compound & space group & system & measured & functional & remark & result \\
\hline
Y$_2$TeS & R3m & - & - & AM05 & - & density of electronic states g(E) within roughly 0.2 eV on either side of the Fermi level 0.189 states/eV per atom; average Fermi velocity 3.195 10⁵ m/s \\
Ti$_2$SnN & P6$_3$/mmc & - & - & N12 & - & density of electronic states g(E) within roughly 0.2 eV on either side of the Fermi level 0.732 states/eV per atom \\
WGe & P4/nmm & - & - & r²SCAN-L & - & density of electronic states g(E) within roughly 0.2 eV on either side of the Fermi level 0.204 states/eV per atom; average Fermi velocity 4.298 10⁵ m/s \\
CrWPt6 & P-6m2 & - & - & HISS & doubtful: the cells may be in different spin or electronic states, so their differences needn't come from the stated change & density of electronic states g(E) within roughly 0.2 eV on either side of the Fermi level 0.466 states/eV per atom \\
MnCo$_4$Ga$_3$ & Pmmm & biaxially strained by +0.8% in the (100) plane & - & DFT-PBEsol & - & density of electronic states g(E) within roughly 0.2 eV on either side of the Fermi level 0.549 states/eV per atom; spin polarization near the Fermi level 45.27 %; largest local magnetic moment (spin contribution) 2.820 μB; E$_{strained}$ − E$_{unstrained}$ 0.890 meV atom⁻¹; average in-plane normal stress (+ tensile, − compressive) 1.552 GPa \\
CuPt-ordered In2AsSb & R3m & - & - & DFT-PBEsol & doubtful & density of electronic states g(E) within roughly 0.2 eV on either side of the Fermi level 0.042 states/eV per atom \\
Nb$_3$WAl$_2$C$_2$ & P3m1 & - & - & DFT (LDA) & - & density of electronic states g(E) within roughly 0.2 eV on either side of the Fermi level 0.376 states/eV per atom \\
NbSi$_2$O$_6$ & P$\bar{3}$1m & - & - & WC & - & density of electronic states g(E) within roughly 0.2 eV on either side of the Fermi level 0.595 states/eV per atom \\
Ca$_5$PdAg$_4$ & P4/mmm & - & - & HISS & - & density of electronic states g(E) within roughly 0.2 eV on either side of the Fermi level 0.456 states/eV per atom \\
Ti3Co2Au3 & P-62m & - & - & DFT (LDA) & - & density of electronic states g(E) within roughly 0.2 eV on either side of the Fermi level 0.732 states/eV per atom \\
h-TiAl$_2$ & - & - & - & r²SCAN-L & - & density of electronic states g(E) within roughly 0.2 eV on either side of the Fermi level 0.430 states/eV per atom \\
Sc$_2$RePt$_3$Si$_4$ & P$\bar{4}$m2 & in the unit cell of Y$_2$RePt$_3$Si$_4$ & - & MS0 & - & density of electronic states g(E) within roughly 0.2 eV on either side of the Fermi level 0.393 states/eV per atom \\
D022 VPt$_3$ & - & - & VPt3 (phase not stated): ordered moment 1 μB (for V, 1.7 K, atomically ordered) & DFT (LDA) & - & density of electronic states g(E) within roughly 0.2 eV on either side of the Fermi level 0.953 states/eV per atom; average Fermi velocity 3.032 10⁵ m/s; spin polarization near the Fermi level 25.71 %; largest local magnetic moment (spin contribution) 0.502 μB \\
HfV$_3$C$_3$Si & R3m & - & - & DFT-HSE06 & - & density of electronic states g(E) within roughly 0.2 eV on either side of the Fermi level 0.411 states/eV per atom \\
TeS & P63mc & - & - & WC & - & density of electronic states g(E) within roughly 0.2 eV on either side of the Fermi level 0.394 states/eV per atom; average Fermi velocity 2.641 10⁵ m/s \\
V$_3$Co & Pm$\bar{3}$n & biaxially strained by +2% in the (110) plane & - & DFT-r2SCAN & - & density of electronic states g(E) within roughly 0.2 eV on either side of the Fermi level 0.680 states/eV per atom; E$_{strained}$ − E$_{unstrained}$ 11.91 meV atom⁻¹; average in-plane normal stress (+ tensile, − compressive) 7.500 GPa \\
LaSc2ZnN & P4/mmm & - & - & HISS & - & density of electronic states g(E) within roughly 0.2 eV on either side of the Fermi level 0.477 states/eV per atom; Hill shear modulus 58.08 GPa; Young's modulus E in the Hill approximation 144.0 GPa; elastic stiffness constant C$_{11}$ 160.9 GPa; elastic stiffness constant C$_{12}$ 84.05 GPa; elastic stiffness constant C$_{13}$ 35.73 GPa \\
Ti$_4$NbCo$_5$ & P4/mmm & biaxially strained by -1.6% in the (100) plane & - & DFT-PBEsol & doubtful & density of electronic states g(E) within roughly 0.2 eV on either side of the Fermi level 1.044 states/eV per atom; spin polarization near the Fermi level 13.04 %; largest local magnetic moment (spin contribution) 0.636 μB; E$_{strained}$ − E$_{unstrained}$ 0.669 meV atom⁻¹ \\
L10 CoPt & P4/mmm & uniaxial strain ε = +0.5% along [001] & CoPt (P4/mmm): ordered moment 1.7 μB (for Co, on a powder) & optB88-vdW & - & density of electronic states g(E) within roughly 0.2 eV on either side of the Fermi level 1.137 states/eV per atom; average Fermi velocity 3.691 10⁵ m/s; spin polarization near the Fermi level -64.81 %; largest local magnetic moment (spin contribution) 1.818 μB; E$_{strained}$ − E$_{unstrained}$ 0.136 meV atom⁻¹; σ (uniaxial, tension positive) 1.028 GPa \\
Ta$_2$Ti$_2$WRu$_3$ & P4mm & - & - & DFT-r2SCAN & - & density of electronic states g(E) within roughly 0.2 eV on either side of the Fermi level 0.415 states/eV per atom; Hill shear modulus 88.45 GPa; Young's modulus E in the Hill approximation 236.0 GPa; elastic stiffness constant C$_{11}$ 386.3 GPa; elastic stiffness constant C$_{12}$ 177.7 GPa; elastic stiffness constant C$_{13}$ 146.1 GPa \\
Bi-I & - & biaxially strained by -2% in the (10$\bar{1}$0) plane & - & DFT-r2SCAN & - & density of electronic states g(E) within roughly 0.2 eV on either side of the Fermi level 0.071 states/eV per atom; E$_{strained}$ − E$_{unstrained}$ 4.496 meV atom⁻¹; average in-plane normal stress (+ tensile, − compressive) -1.011 GPa \\
V2Pt3 & Immm & at 6 GPa & - & SCAN & - & density of electronic states g(E) within roughly 0.2 eV on either side of the Fermi level 0.754 states/eV per atom \\
TiVO$_3$ & Pm$\bar{3}$m & - & - & DFT-r2SCAN & not the ground state & density of electronic states g(E) within roughly 0.2 eV on either side of the Fermi level 0.340 states/eV per atom; spin polarization near the Fermi level 85.74 %; largest local magnetic moment (spin contribution) 1.603 μB \\
Ag$_2$SnSbSe$_4$ & P2/m & - & - & DFT-PBEsol & - & density of electronic states g(E) within roughly 0.2 eV on either side of the Fermi level 0.217 states/eV per atom \\
CrPd$_3$ & I4/mmm & - & - & rMS-RPBEl & - & density of electronic states g(E) within roughly 0.2 eV on either side of the Fermi level 1.159 states/eV per atom; spin polarization near the Fermi level 65.09 %; largest local magnetic moment (spin contribution) 3.284 μB \\
Sc$_2$PtPdGa$_2$ & P$\bar{6}$m2 & - & - & DFT-r2SCAN & - & density of electronic states g(E) within roughly 0.2 eV on either side of the Fermi level 0.399 states/eV per atom \\
NbV$_8$Mo & C2/m & - & - & DFT-PBEsol & - & density of electronic states g(E) within roughly 0.2 eV on either side of the Fermi level 1.394 states/eV per atom; Hill shear modulus 51.03 GPa; Young's modulus E in the Hill approximation 141.2 GPa; Poisson's ratio (Voigt–Reuss–Hill average) 0.383; isotropic aggregate V$_P$ 6.095 km/s; polycrystalline shear wave velocity 2.652 km/s \\
InSnP & I4mm & - & - & DFT (LDA) & - & density of electronic states g(E) within roughly 0.2 eV on either side of the Fermi level 0.461 states/eV per atom; average Fermi velocity 9.560 10⁵ m/s \\
Hf2P3 & Cmcm & - & - & DFT-r2SCAN & - & density of electronic states g(E) within roughly 0.2 eV on either side of the Fermi level 0.408 states/eV per atom \\
Co$_2$Pd$_2$Fe$_3$ & I4mm & - & - & DFT-HSE06 & - & density of electronic states g(E) within roughly 0.2 eV on either side of the Fermi level 0.295 states/eV per atom; spin polarization near the Fermi level -36.35 %; largest local magnetic moment (spin contribution) 3.376 μB \\
ZrIr2Si & Cmcm & - & - & DFT-PBEsol & - & density of electronic states g(E) within roughly 0.2 eV on either side of the Fermi level 0.576 states/eV per atom \\
In3Ga2PSb4 & Imm2 & - & - & DFT (LDA) & - & density of electronic states g(E) within roughly 0.2 eV on either side of the Fermi level 0.039 states/eV per atom \\